First-principles data

We ran r2SCAN on SrO2 in P63/mmc, #194 and found that its atomic volume is 16.6 Å^3/atom. Experimentally, SrO2 (I4/mmm) has a volume of 13.76 Å³/atom (diffraction).
We ran r²SCAN+rVV10 on PdGa2S4 in I4/m, #87 and found that its atomic volume is 20.4 Å^3/atom.
When AgBiI4 in P2/m, #10 is calculated with HSE06, the atomic volume is 42.4 Å^3/atom.
When PtSBr in C2/m, #12 is calculated with r²SCAN+rVV10, the atomic volume is 23.2 Å^3/atom.
When SOCl2 in P-1, #2 is calculated with r²SCAN+D4, the atomic volume is 25.0 Å^3/atom.
When Al3CrO6 in R3, #146 is calculated with r²SCAN+U, the atomic volume is 8.8 Å^3/atom.
We ran r2SCAN on ZnPtF6 in R-3, #148 and found that its atomic volume is 12.3 Å^3/atom. In experiments on ZnPtF6 (R-3), the volume is 12.37 Å³/atom (diffraction).
We ran r2SCAN on TiRuAs in Ima2, #46 and found that its atomic volume is 14.8 Å^3/atom.
When Ba3Fe2TiO9 in P3m1, #156 is calculated with r2SCAN, the atomic volume is 12.5 Å^3/atom.
We ran PBE on CrB-type NbB in Cmcm (no spin) and found that its atomic volume is 11.5 Å^3/atom. Experimentally, NbB (Cmcm) has a volume of 11.39 Å³/atom (diffraction).
When Zr2Se5S in P-1, #2 is calculated with r²SCAN+rVV10, the atomic volume is 23.4 Å^3/atom.
When MgCr2Se4 in Fd-3m, #227 is calculated with r2SCAN, the atomic volume is 22.0 Å^3/atom.
When B3O4F in Cmc21 is calculated with r2SCAN, the atomic volume is 12.6 Å^3/atom.
We ran r²SCAN+rVV10 on CdCl2-type CoCl2 in R-3m and found that its atomic volume is 22.3 Å^3/atom. As measured, it has a volume of 21.09 Å³/atom (diffraction).
We ran PBE on ScCo3B2 in P6/mmm and found that its atomic volume is 10.2 Å^3/atom. In experiments on it, the volume is 10.27 Å³/atom (diffraction).
When Fe2OBr4 in P-1, #2 is calculated with r²SCAN+U+rVV10, the atomic volume is 28.4 Å^3/atom.